Simulation summary

Within r2SCANh, SrBe3O4 (P-62c) is found to have a mean atomic volume of 10.1 Å^3/atom. When it is measured, the volume is 10.21 Å³/atom (diffraction).
Sc2Ir2B (#26) was studied in r²SCAN, where its mean atomic volume equals 14.4 Å^3/atom.
Within r²SCAN, Ba3Si2B6O16 (#2) is found to have a mean atomic volume of 11.5 Å^3/atom. In experiments on it, the volume is 11.49 Å³/atom (298 K, diffraction).
BaLaSbO5 (#14) (spin polarization neglected) was studied in r²SCAN, where its mean atomic volume equals 18.3 Å^3/atom.
Ba3WO6 (#14) was studied in r²SCAN, where its mean atomic volume equals 17.0 Å^3/atom.
Cu3NiO4 (#2) was studied in r2SCAN+U, where its mean atomic volume equals 9.9 Å^3/atom.
Within HSE06+D3, ZnSn2Sb2 (#141) is found to have a mean atomic volume of 30.9 Å^3/atom.
NiCuSi2 (#164) was studied in r²SCAN, where its mean atomic volume equals 13.3 Å^3/atom.
CdAlGeAs3 (#129) was studied in r2SCAN+rVV10, where its mean atomic volume equals 20.2 Å^3/atom.
Within r2SCAN+rVV10, Zn4In2AsPTe4 (#25) is found to have a mean atomic volume of 27.6 Å^3/atom.
Within r²SCAN, Nb5Ge4 (Pnma) is found to have a mean atomic volume of 16.8 Å^3/atom.
Within r²SCAN, Cs3Fe2GaO6 (#4) is found to have a mean atomic volume of 18.2 Å^3/atom.
SrY2ZnO5 (#62) was studied in r²SCAN, where its mean atomic volume equals 13.4 Å^3/atom.
Within r2SCAN+U, Mg2ZrV2O6 (#62) is found to have a mean atomic volume of 10.8 Å^3/atom.
LaGaO2 (P21) was studied in r²SCAN, where its mean atomic volume equals 17.0 Å^3/atom.
WMo4ReC6 (#189) was studied in r²SCAN, where its mean atomic volume equals 10.3 Å^3/atom.